DFT results

PbInCrCl$_{6}$ (space group P312) by r2SCAN+U+rVV10 -> mean atomic volume 29.1 Å^3/atom
Mg$_{3}$Mn$_{2}$Si$_{4}$O$_{14}$ (space group C2/c) by r2SCAN+U -> theoretical band-gap energy 2.39 eV
SnAs$_{2}$Te$_{4}$ (space group Cmcm) by r2SCAN+rVV10 -> intensity reflection coefficient at 450 nm 71 %, intensity reflection coefficient at 550 nm 71 %, intensity reflection coefficient at 633 nm 71 %, intensity reflection coefficient at 650 nm 71 %
lithium tantalate (space group Pnma) by r2SCAN with spin–orbit coupling -> r2SCAN band gap with spin-orbit coupling 3.67 eV; vs measured: LiTaO3 (R3c): band gap 4.64 eV (optical absorption edge)
Sr$_{2}$YCr$_{3}$O$_{8}$ (space group P4/mmm) by DFT-HSE06 -> maximum absolute site-projected moment within Cr spheres 2.32 μ_B
Y3Ga5Al6 (space group Pmmn) by DFT-r2SCAN -> worst-axis resistivity scaling figure of merit ρ$_{0}$ × λ 35.3 ×10⁻¹⁶ Ω m²
TiTaB4 (space group Immm) by DFT-r2SCAN -> Ti 3d electron count per atom (filled states) 2.9, centroid of the occupied Ti 3d PDOS (E$_{F}$ = 0) -3.66 eV, Ta 5d electron count per atom (filled states) 3.9, centroid of the occupied Ta 5d PDOS (E$_{F}$ = 0) -4.93 eV, B 2p electron count per atom (filled states) 2.5, centroid of the occupied B 2p PDOS (E$_{F}$ = 0) -6.22 eV
ZrRhAl (space group Pnma) by DFT-r2SCAN -> real part of the relative permittivity at 633 nm 1.5, ε″(633 nm) 22
NiBO$_{3}$ (space group R-3c) by r2SCAN+U -> N_3d(E$_{F}$) of Ni in states/(eV·Ni atom) 0.28, N_2p(E$_{F}$) of B in states/(eV·B atom) 0.005, N_2p(E$_{F}$) of O in states/(eV·O atom) 0.23
Cs$_{3}$PaTe$_{4}$ (space group Cmmm) by r2SCAN+rVV10 -> ΔH$_{f}$ -1.20 eV per atom
MnO(SeO$_{4}$) (space group C2/c) by DFT-HSE06 -> theoretical band-gap energy 1.91 eV
KCoZnH$_{6}$ (space group P312) by r2SCAN shifted to the HSE06 gap -> long-wavelength limit of the optical refractive index n$_{∞}$ 1.86, optical permittivity ε$_{opt}$ 3.45, 589 nm refractive index 1.90, birefringence in the long-wavelength limit 0.177, 589 nm birefringence 0.202, Abbe no. 28
melilite-type Y$_{2}$Be$_{2}$GeO$_{7}$ by DFT-r2SCAN -> m$_{n}$* parallel to the (001) plane 0.51 m_e, electron m* (∥ c) 0.68 m_e
MgMnFeO$_{4}$ (space group P4$_{1}$22) by r2SCAN+U -> average QTAIM charge of Mg 1.75 e, average QTAIM charge of Mn 1.83 e, average QTAIM charge of Fe 1.91 e, average QTAIM charge of O -1.37 e
Ra$_{2}$PbTeO$_{6}$ (space group Fm-3m) by r2SCAN shifted to the HSE06 gap -> direct-transition absorption onset at α = 10 × 10⁴ cm⁻¹ 4.02 eV, direct absorption coefficient at 589 nm 0.00 per μm, theoretical maximum power conversion efficiency of a 0.5 μm thick solar cell from direct absorption 0.0 %
potassium hexachlorotantalate(IV) (space group I4/mmm) by DFT-HSE06 -> theoretical band-gap energy 1.37 eV